First-principles data

With r²SCAN, we obtain for AgAuTe2 in P3m1 a density of 7.689 g/cm³, a mean nearest-neighbour (NN) spacing of 2.681 Å, an a-axis length of 4.280 Å, a unit-cell parameter c of 7.624 Å and an average distance from the Ag site to its 4 nearest neighbors of 2.729 Å.
Calculations on Mg2Rh3In in Cmmm ([100] axis strained uniaxially by -0.75%) with r²SCAN yield a mean atomic volume of 15.3 Å3/atom.
With WC, we obtain for Hf2Mo3Cr in R-3m a calculated bandgap energy of 0.00 eV.
With HSE06+D3, we obtain for beta-InSe in P63/mmc (-0.5% uniaxial strain along [11-20]) (remark: without LO-TO splitting) a highest Γ-point phonon frequency of 231 1/cm. Experiment gives unstrained InSe (P63/mmc) a highest zone-centre phonon of 227 cm⁻¹ (micro-Raman at room temperature).
Calculations on TaPtSe3Te in Cm (biaxial ε∥ = -2.4%, (100) plane) with rVV10 yield a mean atomic volume of 23.9 Å3/atom.
Calculations on KSrHgAs in F-43m with PET-MAD-S 1.6 (machine-learned potential) (remark: without LO-TO splitting) yield a highest Γ-point phonon frequency of 145 1/cm.
With PET-MAD-S 1.6 (machine-learned potential), we obtain for AgCdGaSe3 in Cm a mean atomic volume of 26.2 Å3/atom.
With PBEsol, we obtain for Na2PbI4 in Cmmm (remark: without LO-TO splitting) a highest Γ-point phonon frequency of 156 1/cm.